Formula  Space group  Case  lab value  Method  Calculated smallest direct gap [eV]
beta-platinum(IV) oxide  Pnnm  -  -  GW (G0W0@PBEsol)  1.445
2H-indium(III) arsenide  -  -  InAs (wurtzite, P63mc): band gap 0.44 eV (nanostructure, 300 K, polarized photocurrent spectroscopy)  HSE06 hybrid DFT  0.476
ZnSnO3 (zinc tin trioxide)  C2/m  -  ZnSnO3 (R-3): band gap 3.7 eV (powder, optical absorption)  HSE06@PBE  2.615
ZnTe (zinc telluride)  -  nanosheet  -  LDA (VWN)  0.788